marcasite-type nickel diselenide (#58) was studied in RPA@r²SCAN, where its formation energy equals -0.27 eV atom⁻¹. When NiSe2 (Pa-3) is measured, the formation enthalpy is -108.9 kJ/mol (298 K, quoted from Gmelin's Handbook of Inorganic Chemistry).

Within DFT (r2SCAN), Li₂PbGeS₃Se (#8) (biaxial ε∥ = -1%, (010) plane) is found to have a lattice constant a of 7.931 angstrom, a cell parameter along the b axis of 9.312 angstrom, a unit cell dimension c of 6.076 angstrom, a calculated density of 4.522 g/cm3, a mean nearest-neighbour distance of 2.376 angstrom and a shortest center-to-vertex distance in the Li coordination polyhedron of 2.429 angstrom.

Within PBEsol+D3, Al2TeSe (R3m) is found to have an orientationally averaged effective hole mass (harmonic average) of 0.307 m0, a G_VRH of 18.21 GPa, a VRH Young's modulus of 45.97 GPa, an elastic stiffness c11 of 81.18 GPa and an elastic stiffness c12 of 22.27 GPa.

Y₃Cu (#123) was studied in rMS-RPBEl, where its formation energy equals -0.08 eV atom⁻¹.

Li₂RaGeSe₄ (#121) (biaxial ε∥ = +1.6%, (001) plane) was studied in hybrid DFT (HSE06), where its average volume per atom equals 27.2 Å³/atom.

Ca₂IrGaN (#123) was studied in DFT (r2SCAN) (remark: without LO-TO splitting), where its ω_max(Γ) equals 820 cm⁻¹.

ZrNbMoN3 (P-3m1) was studied in SevenNet-l3i5 (machine-learned potential), where its elastic stiffness c44 equals 87.43 GPa, its ν (Hill average) equals 0.345, its longitudinal sound speed in the polycrystalline material equals 7.196 km/s, its S-wave velocity of the polycrystalline material equals 3.501 km/s and its θD from elastic constants equals 526.8 K.

BaNiCu (P-6m2) (on the lattice of BaNiZn) was studied in DFT (LDA), where its average DOS within approximately ±0.2 eV of the Fermi level equals 0.660 states/eV per atom, its average Fermi velocity equals 3.708 10⁵ m/s and its maximum spin magnetic moment on a single atom equals 0.000 μ_B.

WC-type molybdenum mononitride (shear strain of +2.25% between the [11̄00] and [112̄0] directions) was studied in DFT (LDA) (remark: without LO-TO splitting), where its ω_max(Γ) equals 525 cm⁻¹.

Within DFT (PBEsol), MgCdSe₂ (#115) (biaxial ε∥ = +1.5%, (100) plane) is found to have a frequency of the lowest Γ-point optical mode (negative values denote imaginary frequencies) of 40.10 cm⁻¹.

RbCuO (I4/mmm) was studied in hybrid DFT (HSE06), where its computed lowest direct band-gap energy E_dir equals 2.753 eV.

TaNb₃C₂As₂ (#156) was studied in PET-OMat-S (machine-learned potential), where its G_VRH equals 126.9 GPa, its VRH Young's modulus equals 314.8 GPa, its elastic stiffness c11 equals 325.8 GPa, its elastic stiffness c12 equals 109.7 GPa, its elastic stiffness c13 equals 141.1 GPa and its elastic stiffness c33 equals 403.3 GPa.